Calculated properties

Formula	Symmetry	Case	Functional	Remark	Result	experiment
ordered Cd0.5Hg0.5Se	P3m1	+1.5% [1-100] uniaxial strain	PET-OMat-S (machine-learned potential)	-	E(ε) − E(0) 0.858 meV per atom; longitudinal stress in uniaxial tension (+) or compression (−) 0.607 GPa	-
orthorhombic CaGeO3 perovskite	-	-	LDA	-	direction-averaged hole mass m_h (harmonic mean) 1.905 mₑ	-
Sr2ZrSnO6	I4/m	+1.5% equibiaxial strain in (100), other strain components zero	PBEsol	-	mean nearest-neighbor separation 2.192 Å; shortest bond length from Zr to its first coordination sphere 2.088 Å; d_max from Zr to its first coordination shell 2.099 Å	-
TiNbN2	P-6m2	-	PET-OMAD-S (machine-learned potential)	-	average volume per atom 9.9 Å3/atom	-
Hf4W3	Imm2	on the lattice of Hf4Nb3	LDA	-	mean nearest-neighbor separation 2.702 Å; W-site bond length averaged over the 12 nearest neighbours 2.991 Å	-
SiSeCl2	C2/m	-	LDA	doubtful: it includes the strain energy of another functional's geometry	formation enthalpy -0.36 eV per atom	-
ordered Ge0.4Si0.6	C2/m	-	PBEsol	-	conduction-band effective mass 0.25 mₑ	-
HgZnS2	P63mc	+1.5% uniaxial strain along [1-100]	PBE+D3(BJ)	-	direction-averaged hole mass m_h (harmonic mean) 0.227 mₑ; E(ε) − E(0) 0.664 meV per atom; longitudinal stress in uniaxial tension (+) or compression (−) 0.617 GPa	-
TiO2	P3121	-2% biaxial strain in the (0001) plane	PBEsol	-	E(ε) − E(0) 1.793 meV per atom; direction-averaged in-plane stress σ_ip (positive for tension) -0.318 GPa	-
ordered Ta0.5Nb0.5P	Imm2	-3% (010) biaxial strain	PET-MAD-S 1.6 (machine-learned potential)	-	E(ε) − E(0) 29.04 meV per atom; direction-averaged in-plane stress σ_ip (positive for tension) -10.21 GPa	-
Hf2ZrTiN4	Pmm2	+2% biaxial strain in the (001) plane	PET-MAD-S 1.6 (machine-learned potential)	-	E(ε) − E(0) 12.09 meV per atom; direction-averaged in-plane stress σ_ip (positive for tension) 8.328 GPa	-
4H-SiC	P63mc	-	r2SCAN	-	average volume per atom 10.4 Å3/atom	SiC (24-layer polytype, R3m): volume 10.37 Å³/atom (diffraction)
LiBaBiTeO6	F-43m	-	PBE	-	conduction-band effective mass 0.31 mₑ	-
NbCr2Si6	C222	+2% equibiaxial strain in (001), other strain components zero	PBEsol	-	mean density of states in a window of roughly ±0.2 eV centred on E_F 0.436 states/eV per atom; E(ε) − E(0) 13.82 meV per atom; direction-averaged in-plane stress σ_ip (positive for tension) 8.313 GPa	-
ordered AlAs0.75Sb0.25	Pmm2	-1.6% (100) biaxial strain	PBE	doubtful	low-frequency dielectric constant 12.2	-
SrPbGe2O6	P4/mmm	-	PBE	-	mean density of states in a window of roughly ±0.2 eV centred on E_F 0.010 states/eV per atom	-
GaP	R-3m	-	GFN1-xTB (tight binding)	-	Hill shear modulus 33.41 GPa; Hill Young's modulus E_H 84.20 GPa; energy difference ΔE with respect to the Pa-3 phase -18.63 meV per atom	GaP (F-43m): shear modulus 56.5 GPa, Young's modulus 142 GPa
ordered Sr0.5Ba0.5HfO3	P4/mmm	+1.6% (110) biaxial strain	PBE	-	out-of-plane strain normal to (110) -1.033 %	-
ordered Cd0.5Zn0.5Te	P3m1	-	r2SCAN	-	average volume per atom 31.6 Å3/atom	-
InGaSe2	-	sheet, +2.25% biaxial strain in its plane	r2SCAN	doubtful	ionisation energy 6.12 eV	-
VTaSi2	Pmmm	-	PBE	-	K_0 176 GPa	-
lonsdaleite Si	-	-	r2SCAN	-	K_0 97 GPa	Si (diamond, Fd-3m): bulk modulus 98.8 GPa
Ga3AsSb2	I-4m2	+2.4% [001] uniaxial strain	r2SCAN	-	average volume per atom 27.0 Å3/atom	-
HfMnCo	Imma	-	LDA	not the ground state	net magnetization 0.18 μB/atom	-